First-principles data

Crystal	Space group	expt.	Method	Volume [Å3/atom]
Ga4Ge3O12	C2/m	-	r2SCAN	10
Se1 Sn1 Y2	#166	-	r2SCAN	27
Se1 Ta1 W1	#129	-	r2SCAN	19
Ag1 Sc1 Se2	#186	-	r2SCAN+rVV10	23
post-perovskite MgGeO₃	#63	MgGeO3 (C2/c): volume 10.88 Å³/atom (293 K, diffraction)	r2SCAN	9
Al1 Lu1 Y2	#123	-	PBEsol	25
spinel CdSc₂Se₄	-	-	r2SCAN	26
B3 Na3 O9 Sm2	#8	-	r2SCAN	12
Ba5 C12 Ca1 N12 O12	#155	-	r2SCAN+rVV10	13
Zr2Ir	I4/mcm	-	LDA	19
Pb2CrS2Br2	I4/mmm	-	r2SCAN+rVV10	25
LiScSiAs	P4/nmm	-	PBEsol	16